Formula  Space group  Case  Method  Remark  Result  measured
ordered Sc0.75In0.25N  Cmmm  uniaxial strain ∥ [001]: +2%  DFT-r2SCAN  -  electron effective mass 0.36 mₑ  -
Co6ZrSiGe5  P6mm  -1.5% biaxial strain in the (0001) plane  MACE-MPA-0 (machine-learned potential)  -  average volume per atom 13 Å³/atom  -
Al2SbPO8  P222  -  DFT (LDA)  -  electron effective mass 0.69 mₑ  -
ScLuCsCAs  Pmm2  -  PET-OMat-S (machine-learned potential)  -  energy relative to the ordered P4mm structure -6.123 meV/atom  -
Al2GaN3  P-3m1  +2.4% (10-10) biaxial strain  GW (G₀W₀@PBEsol)  -  computed electronic band gap 3.6 eV  Al2GaN3 (alloy, P63mc): band gap = 4.87 eV (film, optical transmittance and reflectance)
Zr2SrBaO6  Amm2  -  MACE-MPA-0+D3(BJ) (machine-learned potential)  -  ΔEf -3.5 eV/atom  -
Al2InP3  Pmm2  -3.6% (010) biaxial strain  DFT-PBE  -  average volume per atom 21 Å³/atom  -
Ru2ScKO6  Amm2  -  DFT-PBEsol  doubtful: it includes the strain energy of another functional's geometry  ΔEf -1.8 eV/atom  -